formula & space group & system & functional & remark & result & measured \\
\hline
Hg2GeSiAs4 & I-4 & +1% uniaxial strain along [001] & PET-OMat-S (machine-learned potential) & without LO-TO splitting & highest zone-center phonon frequency 343 cm-1 & - \\
Eu-Pd-Pt-Ag compound EuPd2Pt2Ag & Imm2 & - & MS-B86bl & doubtful: it includes the strain energy of another functional's geometry & formation energy -0.50 eV/atom & - \\
Ru-Al compound Ru2Al3 & P-3m1 & - & optB88-vdW & - & volume 15.6 Å³/atom & - \\
Nb-Ir-Co compound NbIrCo2 & P4/mmm & +1.6% biaxial strain in the (110) plane, other dimensions held & DFT-PBEsol & - & phonon-limited resistivity at 300 K 13.4 μΩ cm & - \\
Ga3BAsBi3 & Cm & - & PET-OMAD-S (machine-learned potential) & - & transverse speed of sound in a polycrystal 1.836 km/s; elastic Debye temperature 205.7 K & - \\
kesterite-type CuLi2PS4 & - & - & WC & - & mean electron effective mass 1.18 m_e & - \\
C40 TaGe2 & - & +1.5% shear strain between [0001] and [1-100] & MACE-MPA-0 (machine-learned potential) & - & lowest optical phonon at the zone centre (negative if imaginary) 103.8 cm⁻¹ & - \\
H5NF2 & Imm2 & - & PBEsol+D3(BJ) & - & volume 8.2 Å³/atom & H5NF2 (Pmna): volume = 7.87 Å³/atom (diffraction) \\
YZrB4 (yttrium zirconium boride) & P6/mmm & 1 + 1 superlattice & rev-vdW-DF2 & - & formation energy -0.85 eV/atom & - \\
CsSiS3 & P-1 & -0.75% uniaxial strain along [100] & DFT-PBEsol & - & energy relative to the unstrained cell 0.364 meV/atom; uniaxial stress, positive in tension -0.576 GPa & - \\
BaSrZnAs2 (barium strontium zinc arsenide) & Cmc2_1 & - & HSE12s+SOC & - & computed band gap 1.07 eV & - \\
rock-salt GaTe & Fm-3m & - & DFT-HSE06 & without LO-TO splitting & highest zone-center phonon frequency 76 cm-1 & GaTe (monoclinic layered, C2/m): highest zone-centre phonon = 283 cm⁻¹ (single crystal, 300 K, micro-Raman) \\
SnHf2SiO8 & Cmmm & - & r2SCAN0 & - & computed smallest direct gap 4.819 eV & - \\
CsIrS2 (cesium iridium sulfide) & P-3m1 & - & RPA@r2SCAN & - & formation energy -0.84 eV/atom & - \\
ordered In0.5Al0.5P0.75As0.25 & R3m & +1.5% biaxial strain in the (0001) plane & DD-r2SCANH & - & computed band gap 1.81 eV & - \\
Zr-Rh-Zn compound ZrRh2Zn & Fm-3m & - & r2SCAN+D3(BJ)-ATM & - & volume 15.2 Å³/atom & - \\